Task: estimate the MACE-MPA-0 (machine-learned potential) result for In4GaAsSb4 in Cm (remark: without LO-TO splitting).
Answer: highest-frequency Γ mode without LO–TO splitting 216 cm^-1

Task: estimate the HSE06 result for K2TiWO6 in No. 160.
Answer: theoretical direct gap E_g,dir 3.372 eV

Task: estimate the PBEsol result for RhTe2 in No. 58.
Answer: volume per atom 23.4 Å3/atom
When RhTe2 (Pa-3) is measured, the volume is 22.27 Å³/atom (diffraction).

Q: What does TPSS give for LaYGa2O6 in P4/mmm (remark: doubtful: it includes the strain energy of another functional's geometry)?
A: The formation enthalpy is -2.65 eV atom⁻¹.